Computed values

At the DFT-PBE level, tetragonal Ca2ScAsO6 (I4/m) (remark: doubtful: it includes the strain energy of another functional's geometry) shows an E_f of -2.5 eV atom⁻¹.
According to DFT-PBE, monoclinic YAl3N4 (Pm) has an E_f of -1.3 eV atom⁻¹.
According to DFT-PBEsol, rhombohedral CaLa2TiO6 (R-3) has an E_f of -3.4 eV atom⁻¹.
At the DFT-r2SCAN level, monoclinic Zr4RuPt3Si4 (Pm) (remark: doubtful: it includes the strain energy of another functional's geometry) shows an E_f of -1.2 eV atom⁻¹.
When PtSi (Pnma) is measured, the formation enthalpy is -120 kJ/mol (298.15 K). According to DFT-PBEsol, cubic PtSi (F-43m) has an E_f of -0.4 eV atom⁻¹.
At the DFT-PBEsol level, trigonal Pb2GeSiO8 (P3m1) shows an E_f of -1.1 eV atom⁻¹.
According to SevenNet-0 (machine-learned potential), HfZrGe2 (P4/mmm) has an E_f of -0.7 eV atom⁻¹.
When AlP (F-43m) is measured, the formation enthalpy is -164.4 kJ/mol (zincblende, 298.15 K). At the PET-MAD-S 1.6 (machine-learned potential) level, zinc-blende AlP (F-43m) shows an E_f of -0.7 eV atom⁻¹.
At the MACE-MPA-0 (machine-learned potential) level, orthorhombic TiGeO4 (Pmn2_1) shows an E_f of -2.5 eV atom⁻¹.
According to MACE-MPA-0 (machine-learned potential), hexagonal Sb2TlP3 (P-6m2) has an E_f of 0.3 eV atom⁻¹.
At the DFT-r2SCAN level, orthorhombic LuTaO4 (Pmn2_1) shows an E_f of -3.3 eV atom⁻¹.
According to DFT-PBEsol, monoclinic Ta4MoC5 (C2/m) has an E_f of -0.5 eV atom⁻¹.